First-principles data

With HSE, we obtain for rocksalt CsBr (biaxial ε∥ = -1.5%, (001) plane) a calculated band gap of 5.46 eV. In experiments on unstrained CsBr (Pm-3m), the band gap is 7.3 eV. Calculations on Ga5AlN6 in P3m1 with HSE yield a calculated band gap of 3.50 eV.